According to r²SCAN, cubic LaAu4In (F-43m, no. 216) has a V/N of 21.2 A^3/atom.

At the PET-OMat-S (machine-learned potential) level, tetragonal IrRh2Al3 (P4/mmm, no. 123) shows a V/N of 13.6 A^3/atom.

According to GGA-PBEsol, orthorhombic Er2B3C2 (Cmmm, no. 65) has a V/N of 11.6 A^3/atom.

At the HSE06 level, tetragonal TiNbAl2 (P4/mmm, no. 123) (superlattice period 1 + 1) shows a V/N of 16.3 A^3/atom.

According to SevenNet-l3i5 (machine-learned potential), rhombohedral CoPdMnNi (R-3m, no. 166) (superlattice period 4 + 4) has a V/N of 12.1 A^3/atom.

According to PET-OMAD-S (machine-learned potential), trigonal Ir2Pb3 (P-3m1, no. 164) has a V/N of 22.0 A^3/atom.

At the r²SCAN level, Ni6SiGe (R-3m) (2 + 2 superlattice) shows a V/N of 10.7 A^3/atom.

According to SevenNet-0 (machine-learned potential), hexagonal Ti4AlGaO2 (P-6m2, no. 187) (superlattice period 1 + 1) has a V/N of 13.0 A^3/atom.

At the PET-OMat-S (machine-learned potential) level, cubic AlCo2 (Fd-3m, no. 227) shows a V/N of 12.2 A^3/atom.

At the PET-MAD-S 1.6 (machine-learned potential) level, hexagonal Rb2AgCuTe2 (P-6m2, no. 187) shows a V/N of 32.8 A^3/atom.

At the r²SCAN level, tetragonal ordered Zr2Si0.5Ge0.5 (P4/mbm, no. 127) (superlattice period 2 + 2) shows a V/N of 19.7 A^3/atom.

At the r²SCAN level, TiMnV4Mo2 (Pmmn) (2 + 2 superlattice) shows a V/N of 13.9 A^3/atom.

At the GGA-PBEsol level, orthorhombic SnPbSb2O4ICl (Amm2, no. 38) (superlattice period 1 + 1) (remark: doubtful: it relaxed to a cell whose proportions differ from the given one's by over 8%) shows a V/N of 19.9 A^3/atom.

At the PET-OMat-S (machine-learned potential) level, orthorhombic TlKS (Pnma, no. 62) shows a V/N of 32.3 A^3/atom.

According to GGA-PBEsol, Pt2Ag (P-3m1) has a V/N of 15.4 A^3/atom.

According to PET-OMat-S (machine-learned potential), orthorhombic ordered Ir2Si0.5Ge0.5 (Pmc2_1, no. 26) (superlattice period 1 + 1) has a V/N of 14.2 A^3/atom.

At the MACE-MPA-0 (machine-learned potential) level, tetragonal ErIrGe3 (I4mm, no. 107) shows a V/N of 19.3 A^3/atom.

According to PET-OMAD-S (machine-learned potential), trigonal Hf3Zr3CN (P312, no. 149) (superlattice period 2 + 2) has a V/N of 17.5 A^3/atom.

According to r2SCAN+D3(BJ), trigonal ordered Ta0.5Nb0.5Te2 (P3m1, no. 156) (superlattice period 4 + 4) has a V/N of 26.8 A^3/atom.

According to r²SCAN, hexagonal SnPbTe2 (P-6m2, no. 187) (superlattice period 4 + 4) has a V/N of 34.2 A^3/atom.

According to GGA-PBEsol, ZrNiAuAl (P-3m1) has a V/N of 16.2 A^3/atom.

At the HSE06 level, BaMgSbH (P4/nmm) shows a V/N of 25.6 A^3/atom.

In the lab, BaPbO3 (C2/m) shows a volume of 15.47 Å³/atom (diffraction). According to GGA-PBEsol, cubic BaPbO3 (Pm-3m, no. 221) has a V/N of 15.7 A^3/atom.

According to HSE06, rhombohedral Zn2HfSnO6 (R3, no. 146) (superlattice period 1 + 1) has a V/N of 11.4 A^3/atom.